PBE gives KAu2O4 (I4_1/a, tetragonal) a volume of 16.2 Å³/atom.

r2SCAN+U predicts that Sr2CrOsO6 (Pmma, orthorhombic) has a formation energy of -2.45 eV/atom.

r2SCAN predicts that UAlB4 (Cmmm) has a largest atomic moment of 1.50 μB, a magnetisation of 0.00 T, a size of the spin polarisation at Fermi level of 0.0 % and a lead of parallel spins over the best other order of -35 meV per magnetic atom.

HSE06 predicts that W3O4Cl8 (P1, triclinic) has a computed band gap of 1.33 eV.

r2SCAN gives SrCa2Zr2O7 (Cmc2_1, orthorhombic) (species: O2) an energy to give off O2 of 11.47 eV per molecule and a mass that the first step gives off as O2 of 5.8 %.

r2SCAN+rVV10 gives Ni2Ga2S5 (P-3m1) a formation energy of -0.69 eV/atom.

Experiment gives Na3BS3 (C2/c) a volume of 20.90 Å³/atom (diffraction). PBE predicts that Na3BS3 (R32, rhombohedral) has a volume of 22.3 Å³/atom.

r2SCAN gives NiPtTe (Pnma, orthorhombic) a bulk modulus of 143 GPa.

PBE predicts that Zn2(NH3)H(BH4)2(NH2) (Cm, monoclinic) has a formation energy of -0.16 eV/atom.

PBE gives Ni2In-type MnNiGa a volume of 12.8 Å³/atom.

PBE gives ZrGeTe (P-3m1, trigonal) a formation energy of -0.52 eV/atom.

r2SCAN predicts that Li2ZnB2O5 (C2221) has a formation energy of -2.34 eV/atom.